Simulation summary

LiHoS2 in R-3m, rhombohedral by r2SCAN+rVV10 => mass per unit volume 4.95 g cm⁻³, formation energy with respect to competing phases -58 meV atom⁻¹
Cs3Fe2W9O30 in P1 by r2SCAN+U => bulk modulus K 99 GPa
Sr2GeP4 in I-42d, tetragonal by r²SCAN => calculated bandgap energy 0.89 eV
CaMg2 in Fd-3m, cubic by r²SCAN => mass per unit volume 1.73 g cm⁻³, formation energy with respect to competing phases -50 meV atom⁻¹, cohesive energy Ec 1.96 eV per atom, electronic density of states at the Fermi level N(EF) 0.60 per eV per atom
PbZrO3 in Amm2, orthorhombic by r²SCAN => atomic volume 14.7 Å^3/atom [experiment: volume 14.36 Å³/atom (diffraction)]
CsFeTe2 in I-4m2, tetragonal by r²SCAN => mass per unit volume 5.11 g cm⁻³, cohesive energy Ec 3.07 eV per atom
KFeO in I4/mmm, tetragonal by r²SCAN => magnetization M 0.00 Bohr magnetons per atom
rocksalt NiO, transition: Néel by PBE force theorem, Monte Carlo => Néel temperature T_N from force-theorem exchange parameters 633 K [experiment: Néel temperature 520 K (approximate)]
Co3CuBe2Si2 in P-4m2, tetragonal by r²SCAN => atomic volume 9.8 Å^3/atom
Sr2CoTeO6 in P21/c by r²SCAN => largest local moment 2.53 μB, μ_0M_s 0.00 T [experiment: ordered moment 2.15 μB (for Co, at 2.9 K, by neutron diffraction, on a powder)]
SrRuRhSi2 in I-4m2, tetragonal by r²SCAN => formation energy -0.88 eV per atom
MnIrGa in I-4m2, tetragonal by r²SCAN => formation energy -0.35 eV per atom
Lu3GaO6 in Cmc21, orthorhombic by LDA => formation energy -3.48 eV per atom
Li4BO2I3 in P21, monoclinic by PBE => mass per unit volume 2.78 g cm⁻³, formation energy with respect to competing phases 56 meV atom⁻¹, cohesive energy Ec 3.93 eV per atom
Bi2O2(SeO3) in Cmc21, orthorhombic by HSE06 => calculated bandgap energy 4.07 eV
Na3InO3 in C2/m, monoclinic by PBE => atomic volume 16.1 Å^3/atom
Hf(TeO3)F2 in P-1, triclinic by r2SCAN+D4 => calculated bandgap energy 4.52 eV
Ti6Ga2B in P-62m by r²SCAN => shear elastic modulus 98 GPa, elastic modulus (E) 239 GPa
CuAu-type PdCd by BEEF-vdW => atomic volume 18.0 Å^3/atom [experiment: volume 16.64 Å³/atom (diffraction)]
LiSbS2 in C2/c by r²SCAN => mass per unit volume 3.51 g cm⁻³, formation energy with respect to competing phases 7 meV atom⁻¹, cohesive energy Ec 3.27 eV per atom
ordered Cs0.5Rb0.5Au in Fm-3m, cubic by r2SCAN+rVV10 => atomic volume 34.9 Å^3/atom
BiMgO2Br in Amm2 by r2SCAN+rVV10 => mass per unit volume 6.35 g cm⁻³, formation energy with respect to competing phases 103 meV atom⁻¹, cohesive energy Ec 4.18 eV per atom
MgBe2H6 in C2, monoclinic by r²SCAN => r2SCAN electronic dielectric constant 3.03
RbNaH2S2 in I4/m, tetragonal by HSE06 => calculated Eg^dir 4.43 eV, mass per unit volume 2.22 g cm⁻³, formation energy with respect to competing phases 21 meV atom⁻¹
LiCuIn2Te4 in I-4 by r²SCAN => r2SCAN electronic dielectric constant 8.73
β-CrPO4 by a test of r2SCAN+U's magnetic order (no splitting calculated) => average altermagnetic spin splitting (HSE06) 0.000 eV
AlOCl in Pmmn by r2SCAN+D4 => atomic volume 14.8 Å^3/atom [experiment: volume 16.71 Å³/atom (diffraction)]
Cs2AgInBr6 in I-42m by HSEsol => calculated Eg^dir 3.76 eV, mass per unit volume 3.77 g cm⁻³, formation energy with respect to competing phases 76 meV atom⁻¹ [experiment: Cs2AgInBr6 (Fm-3m): optical gap 2.36 eV (powder, diffuse reflectance)]
FeOsF6 in P-1, triclinic by r2SCAN+rVV10 => largest local moment 3.64 μB, μ_0M_s 0.00 T, absolute spin polarisation at the Fermi level 0.0 %, energy gain of the FM state over the most stable alternative spin configuration -59.7 meV per magnetic atom
Y3C2 in P-3m1, trigonal by r²SCAN => atomic volume 21.3 Å^3/atom
GdHfAl6 in I4mm, tetragonal by r²SCAN => formation energy -0.38 eV per atom
Cs2VAl2As4 in P42/mcm, tetragonal by r2SCAN+rVV10 (remark: the magnetic order is undecided) => magnetization M 0.11 Bohr magnetons per atom